DFT results

Task: estimate the DFT (PBEsol) result for Ca1 Nb1 O6 V1 (space group #8).
Answer: cell volume per atom 12.8 Å3/atom

Task: estimate the GFN1-xTB (tight binding) result for Al5 As4 Sb1 (space group #44).
Answer: cell volume per atom 22.3 Å3/atom

Q: What does GFN1-xTB (tight binding) give for Al1 B5 N6 (space group #156)?
A: The cell volume per atom is 6.8 Å3/atom.

Task: estimate the DFT (PBEsol) result for Co4Ti3Fe (space group Im-3m).
Answer: cell volume per atom 12.1 Å3/atom

Task: estimate the DFT-LDA result for N3 Sc1 W1 (space group #11).
Answer: cell volume per atom 12.9 Å3/atom

Q: What does rVV10 give for W2CrSe4Te2 (space group P3m1) (-1.2% uniaxial strain along [0001]) (remark: not the ground state; doubtful)?
A: The cell volume per atom is 22.8 Å3/atom.

Task: estimate the r2SCAN+rVV10 result for zinc-blende beryllium selenide (space group #216).
Answer: cell volume per atom 17.1 Å3/atom

Q: What does OFR2 give for Fe1 Rh2 Ta3 (space group #123)?
A: The cell volume per atom is 14.9 Å3/atom.

Task: estimate the HSE06 hybrid DFT result for Al1 In3 Zn2 Zr2 (space group #69).
Answer: cell volume per atom 19.3 Å3/atom

Q: What does HSE06 hybrid DFT give for GaScIn2N4 (space group Cm) (+1% biaxial strain in the (100) plane)?
A: The cell volume per atom is 11.6 Å3/atom.

Q: What does r2SCAN meta-GGA give for Cu2ZrP2 (space group P-3m1)?
A: The cell volume per atom is 15.4 Å3/atom.

Task: estimate the DFT (PBEsol) result for K2 Pd3 Te4 (space group #69).
Answer: cell volume per atom 28.9 Å3/atom

Task: estimate the optB88-vdW result for Mo8 Ta1 (space group #139).
Answer: cell volume per atom 16.2 Å3/atom

Q: What does HSE06 hybrid DFT give for Mo1 Nb1 O8 V1 (space group #8)?
A: The cell volume per atom is 13.5 Å3/atom.

Task: estimate the PET-OMat-S (machine-learned potential) result for Nb1 Sb2 Si2 Zr1 (space group #99).
Answer: cell volume per atom 19.5 Å3/atom

Q: What does HSE06 hybrid DFT give for cubic TiS2 (space group Fd-3m) (-1.5% biaxial strain in the (110) plane)?
A: The cell volume per atom is 19.1 Å3/atom.
In the lab, unstrained TiS2 (C2/m) shows a volume of 39.12 Å³/atom (diffraction).

Task: estimate the r2SCAN meta-GGA result for B8 magnesium telluride (-1.5% biaxial strain in the (11-20) plane).
Answer: cell volume per atom 25.8 Å3/atom
As measured, unstrained MgTe (P63mc) has a volume of 33.00 Å³/atom (diffraction).

Q: What does r2SCAN+D3(BJ) give for tetragonal CHN (space group I4mm) (at 3 GPa)?
A: The cell volume per atom is 10.3 Å3/atom.

Q: What does MACE-MPA-0 (machine-learned potential) give for Mg5 Y1 (space group #123)?
A: The cell volume per atom is 24.5 Å3/atom.

Q: What does r2SCAN meta-GGA give for Cu1 Pd2 (space group #139)?
A: The cell volume per atom is 13.8 Å3/atom.

Task: estimate the DFT-LDA result for Cd1 Mg1 Se5 Zn3 (space group #44).
Answer: cell volume per atom 23.5 Å3/atom

Q: What does DFT (PBEsol) give for Ba1 Ga3 In1 (space group #119)?
A: The cell volume per atom is 23.5 Å3/atom.

Q: What does DFT (PBEsol) give for Ge2 O8 Ta1 Y1 (space group #119)?
A: The cell volume per atom is 11.8 Å3/atom.

Task: estimate the AM05 result for Mg3 S3 Se2 Zn2 (space group #160).
Answer: cell volume per atom 22.7 Å3/atom

Q: What does DFT-LDA give for In6 Zr1 (space group #225)?
A: The cell volume per atom is 24.0 Å3/atom.

Task: estimate the r2SCAN meta-GGA result for Ba1 Mg1 O2 (space group #51) (remark: doubtful: two programs disagree under PBEsol).
Answer: cell volume per atom 18.7 Å3/atom

Q: What does DFT-LDA give for Cu1 In1 Mg1 Te3 (space group #8)?
A: The cell volume per atom is 30.5 Å3/atom.

Task: estimate the PET-MAD-S 1.6 (machine-learned potential) result for Mo5 Ta3 (space group #123).
Answer: cell volume per atom 16.5 Å3/atom

Q: What does r2SCAN+SOC give for Cu6 Ta1 V1 Zn4 (space group #139) (at 15 GPa)?
A: The cell volume per atom is 11.8 Å3/atom.

Q: What does r2SCAN+D3(BJ)-ATM give for Bi1 Cs1 F6 K2 (space group #146)?
A: The cell volume per atom is 20.9 Å3/atom.

Task: estimate the revTPSS result for silver indium ditelluride (space group #122).
Answer: cell volume per atom 33.8 Å3/atom
In the lab, it shows a volume of 33.02 Å³/atom (diffraction).

Task: estimate the DFT (PBEsol) result for Mn2InGa2 (space group Cmmm) (remark: not the ground state).
Answer: cell volume per atom 15.2 Å3/atom